{"formula": "BaZnSb₂", "sg": "#129", "xc": "TM", "density of states within about 0.2 eV of the Fermi level [states/eV per atom]": 0.162}
{"formula": "Sr₆AsP₂At₃", "sg": "#12", "case": "uniaxial strain ∥ [100]: +1%", "xc": "DFT-r2SCAN", "remark": "doubtful", "mean electron effective mass [electron masses]": 0.45}
{"formula": "AgAlS₂", "sg": "#156", "case": "uniaxial strain ∥ [112̄0]: +0.5%", "xc": "DFT-r2SCAN", "volume [Å³ per atom]": 18, "experiment": "unstrained AgAlS2 (P3m1): volume = 18.14 Å³/atom (diffraction)"}
{"formula": "Ru₄SiGe", "sg": "#31", "xc": "DFT-r2SCAN", "density [g/cm³]": 10.45, "mean distance to the nearest neighbour [Å]": 2.468, "lattice constant a [Å]": 4.050, "lattice constant b [Å]": 5.314, "lattice constant c [Å]": 7.455, "mean distance from the Ru site to its 13 nearest neighbours [Å]": 2.724}
{"formula": "PuPt", "sg": "#221", "xc": "HLE17", "net magnetic moment [μB per atom]": 3.0, "experiment": "PuPt (Cmcm): saturation moment per atom = 0.11 μB (magnetisation)"}
{"formula": "LiCa₂CuO₄", "sg": "#123", "xc": "DFT-PBEsol", "elastic constant C44 [GPa]": 37.58, "Poisson's ratio (Hill average)": 0.268, "longitudinal speed of sound in a polycrystal [km/s]": 7.075, "transverse speed of sound in a polycrystal [km/s]": 3.983, "elastic Debye temperature [K]": 587.7}
{"formula": "Ca₂Sr₂SiGe", "sg": "#115", "case": "4.5 GPa", "xc": "TM", "volume [Å³ per atom]": 30}
{"formula": "β-FeB", "sg": "Pnma", "xc": "DFT-HSE06", "remark": "doubtful", "volume [Å³ per atom]": 9, "experiment": "volume = 8.23 Å³/atom (300 K, diffraction)"}
{"formula": "Y4CoPtPd", "sg": "P2/m", "xc": "GAM", "volume [Å³ per atom]": 24}
{"formula": "Ni8AuInSn2", "sg": "P3m1", "case": "at 16 GPa", "xc": "vdW-DF2", "density of states within about 0.4 eV of the Fermi level [states/eV per atom]": 0.857}
{"formula": "NaH2PO4", "sg": "Fdd2", "xc": "MACE-MPA-0 (machine-learned potential)", "volume [Å³ per atom]": 11, "experiment": "NaH2PO4 (P21/c): volume = 10.51 Å³/atom (diffraction)"}
{"formula": "C₇H₃F₂P", "sg": "#11", "xc": "PET-MAD-S 1.6+D3(BJ) (machine-learned potential)", "formation energy [eV per atom]": -0.2}